Calculated properties

- Cd2SnGeO6 (R3), neutral Ge vacancy, 40-atom cell, from the pure elements: DFT (PBE) formation energy E_f 10.32 eV
- CsCl-type AgMg(110) surface, d_slab = 7.0 Å: DFT (PBEsol) N(E) within ~0.2 eV of E_F 0.461 states/eV per atom
- BiSbTe3 (R3m): r2SCAN+rVV10 (remark: doubtful: it includes the strain energy of another functional's geometry) ΔH_f -0.19 eV/atom
- AgTa(001) surface (P4/nmm), d_slab = 6.0 Å: r2SCAN meta-GGA specific surface energy 4.29 J m⁻²
- orthorhombic GeS (Pnma), sheet, 5 layers: HSE03 electron affinity 3.48 eV [experiment: GeS (Pnma): electron affinity 4.11 eV (photoemission ionisation energy minus band gap)]
- Si2N2O (Cmc21), Ga substituting for Si, 1 in 12: WC (remark: doubtful) total magnetic moment per cell 0.251 Bohr magnetons, maximum atom-resolved spin moment 0.041 Bohr magnetons
- beta-Ni4Mo: PET-OMat-S (machine-learned potential) ΔH_f -0.10 eV/atom
- CdSb4(001) surface (P2_1/c), d_slab = 4.5 Å: PET-OMat-S (machine-learned potential) specific surface energy 0.24 J m⁻²
- HfO2(100) surface (P4_2/nmc), d_slab = 5.3 Å: HSE06@PBE computed band gap 4.20 eV [experiment: bulk HfO2 (amorphous): band gap 5.7 eV (electron energy loss spectroscopy)]
- Al2B4PN5 (C222), neutral Li interstitial (Li_i), simulation box of 24 atoms: DFT (PBEsol) maximum host-atom displacement 0.122 Å
- Al2BaSi2O8 (P-3), Ga on the Si site (Ga_Si), 1/6 substitution: PBE+D3(BJ) total magnetic moment per cell 1 Bohr magnetons, maximum atom-resolved spin moment 0.448 Bohr magnetons
- HfTiN2 (P4/mmm), neutral Ti vacancy, 32-atom cell, from the pure elements: PET-MAD-S 1.6 (machine-learned potential) formation energy E_f 2.21 eV
- GeCrTe3, ultrathin sheet: DFT (PBE) (remark: doubtful: it includes the strain energy of another functional's geometry) ΔH_f -0.15 eV/atom
- Zr3Hf2SiCN3 (Imm2): vdW-DF-C09 (remark: doubtful: it includes the strain energy of another functional's geometry) ΔH_f -1.49 eV/atom
- Mo4S7Se (Pm), neutral Mo monovacancy (V_Mo) (site 2 of 4), simulation box of 24 atoms: GFN1-xTB (tight binding) (remark: doubtful: it relaxed to a cell whose proportions differ from the given one's by over 8%) computed energy of the lowest unoccupied state relative to the highest occupied state 0.166 eV
- La2ScAlO6 (R-3), (11-20) surface, 5.6 Å film: DFT (PBE) VBM depth below vacuum 5.68 eV